- NaCa2PuO6 in P21/c: DFT-r2SCAN volume 13.6 Å³/atom
- Pd8AuSi2 in P1: DFT-r2SCAN volume 15.1 Å³/atom
- Ce5YP6 in C2/m: DFT-r2SCAN volume 25.4 Å³/atom
- TaTe2 in R3m: r²SCAN+rVV10 volume 27.6 Å³/atom; vs lab value: TaTe2 (C2/m): volume 26.32 Å³/atom (diffraction)